Formula	Space group	Case	Theory	Result	expt.
Cd1 Te3 Zn2	Cmc21	-	GGA-PBEsol	computed direct gap Eg,dir 1.037 eV	-
AlGaSe2	Cm	-	r²SCAN0	computed direct gap Eg,dir 3.374 eV	-
wurtzite CdTe	P63mc	+1.2% shear strain between [11-20] and [1-100]	vdW-DF3-opt2	computed direct gap Eg,dir 0.515 eV	CdTe (wurtzite, P63mc): band gap = 1.53 eV (nanostructure, micro-photoluminescence)
Ag1 O7 S2 Ta1	Cmcm	-	rev-vdW-DF2	computed direct gap Eg,dir 2.290 eV	-
perovskite KZnF3	Pm-3m	-	rSCAN	computed direct gap Eg,dir 6.641 eV	-
orthorhombic barium disilicide	-	at 6 GPa	GGA-PBEsol	computed direct gap Eg,dir 0.425 eV	BaSi2 (Pnma): smallest direct gap = 1.39 eV (film, 500 nm, 295 K, direct absorption edge from photocurrent spectrum)
Ba1 Ge3 Te4	Pm	+1.5% biaxial strain in the (100) plane, other dimensions held	B3LYP	computed direct gap Eg,dir 1.462 eV	-
Ac1 In1 O1 Te2	P4/nmm	-	AM05	computed direct gap Eg,dir 0.444 eV	-
Cd4 S3 Se1	Pm	+1.5% shear strain between [100] and [001]	GGA-PBEsol	computed direct gap Eg,dir 0.845 eV	-
Al2 Cd1 O6 Si1	R3	-	HSE06 hybrid DFT	computed direct gap Eg,dir 5.469 eV	-
Al6 Ga1 In1 Sb8	Cm	-	optPBE-vdW	computed direct gap Eg,dir 0.587 eV	-
C4H5N3O2	P1	-	HSE06+D3	computed direct gap Eg,dir 3.388 eV	-
scandium oxychloride (ScOCl)	C2/m	-	DD-r²SCANH	computed direct gap Eg,dir 7.341 eV	-
Mo4 Se1 Te7	P3m1	-	rSCAN	computed direct gap Eg,dir 0.564 eV	-
chalcopyrite silver gallium sulfide	I-42d	+1.6% biaxial strain in the (110) plane	SCAN+rVV10	computed direct gap Eg,dir 1.363 eV	unstrained AgGaS2 (I-42d): band gap = 2.64 eV (300 K, direct, absorption)
krypton (Kr)	Fm-3m	at 4 GPa	LDA+SOC	computed direct gap Eg,dir 6.714 eV	Kr (solid, Fm-3m) at ambient pressure: band gap = 11.7 eV (20 K, optical absorption)
chalcopyrite CuAlSe2	I-42d	-	M05	computed direct gap Eg,dir 3.391 eV	band gap = 2.71 eV (chalcopyrite)
Al1 B6 Ga1 N8	Pmm2	at 1 GPa	LMBJ	computed direct gap Eg,dir 3.457 eV	-
Ca5 P8	C2/m	+2% biaxial strain in the (001) plane	TPSS	computed direct gap Eg,dir 1.337 eV	-
PbN3Br	P21/m	-	HSE06 hybrid DFT	computed direct gap Eg,dir 3.913 eV; median optical transition energy 6.351 eV	-
C7H6IN3O4S2	P1	-	DSH	computed direct gap Eg,dir 5.794 eV	-
C6 Cl2 N2 S4	P21/c	-	DD-r²SCANH	computed direct gap Eg,dir 1.871 eV	-
C6Cl4S4	P21/c	-	DD-r²SCANH	computed direct gap Eg,dir 3.201 eV	-
C1 K1 N1 O1	R3m	-	GW (G₀W₀@PBE)	computed direct gap Eg,dir 7.787 eV	-